Simulation summary

Th2In [I4/mcm] was studied in PBEsol (remark: without LO-TO splitting), where its top optical phonon equals 169 cm-1.
Within PBEsol, tetragonal PbTiO3 [P4mm] (+1.6% uniaxial strain along [110], other dimensions held) (remark: without LO-TO splitting) is found to have a top optical phonon of 657 cm-1. Experiment gives unstrained PbTiO3 (tetragonal perovskite, P4mm) a highest zone-centre phonon of 626.8 cm⁻¹ (ceramic, 300 K, unpolarised Raman).
CuAu-type In0.5Ga0.5As was studied in PBE (remark: without LO-TO splitting), where its top optical phonon equals 230 cm-1.
Pt2PdNiSi4 [Pm] was studied in MACE-MPA-0 (machine-learned potential) (remark: without LO-TO splitting), where its top optical phonon equals 390 cm-1.
Within GFN1-xTB (tight binding), SnSiGe2 [P3m1] (-1.2% uniaxial strain along [11-20]) (remark: without LO-TO splitting) is found to have a top optical phonon of 378 cm-1.
A 2D form of MoSe2 was studied in SevenNet-0+D3(BJ) (machine-learned potential) (remark: without LO-TO splitting), where its top optical phonon equals 338 cm-1.
Within PET-OMat-S (machine-learned potential), KZn2Al2 [I4/mmm] (remark: doubtful: it relaxed to a cell whose proportions differ from the given one's by over 8%; without LO-TO splitting) is found to have a top optical phonon of 264 cm-1.
Within PBEsol, ordered BaZr0.5Ti0.5O3 [Fm-3m] (remark: without LO-TO splitting) is found to have a top optical phonon of 771 cm-1.
ordered AlAs0.875Sb0.125 [Pm] was studied in PBEsol (remark: without LO-TO splitting), where its top optical phonon equals 370 cm-1.
Within PBEsol, NaSbTe2 [R-3m] (under uniaxial strain of +2.4% in the [0001] direction) (remark: without LO-TO splitting) is found to have a top optical phonon of 165 cm-1.
Within PBEsol, B2NP [P3m1] (-0.5% uniaxial strain along [1-100]) (remark: without LO-TO splitting) is found to have a top optical phonon of 971 cm-1.
HfSi3C2Ge2 [R3m] was studied in PET-OMat-S (machine-learned potential) (remark: without LO-TO splitting), where its top optical phonon equals 779 cm-1.